Computed values

* Al<sub>2</sub>TeSe<sub>4</sub> (space group I4/m): GGA-PBEsol volume per atom 25 Å3/atom
* ordered Ga<sub>0.75</sub>Al<sub>0.25</sub>P<sub>0.25</sub>As<sub>0.75</sub> (space group P3m1): r²SCAN+D4 volume per atom 22 Å3/atom
* Ag2HgSnTe4 (space group Fmm2): OFR2 volume per atom 33 Å3/atom
* CrCo<sub>5</sub> (space group C2/m): MEAM (force field) volume per atom 11 Å3/atom
* NiO (space group I4/mmm): r²SCAN+rVV10 volume per atom 9 Å3/atom [measured: NiO (Fm-3m): volume = 9.11 Å³/atom (diffraction)]
* scheelite-type ScVO<sub>4</sub>: HSE06 hybrid DFT volume per atom 10 Å3/atom [measured: ScVO4 (I41/amd): volume = 11.79 Å³/atom (296 K, diffraction)]
* CuMgO2 (space group P4/mmm, #123): GGA-PBEsol volume per atom 9 Å3/atom
* ordered LaSe<sub>1.5</sub>S<sub>0.5</sub> (space group Imm2): N12 volume per atom 28 Å3/atom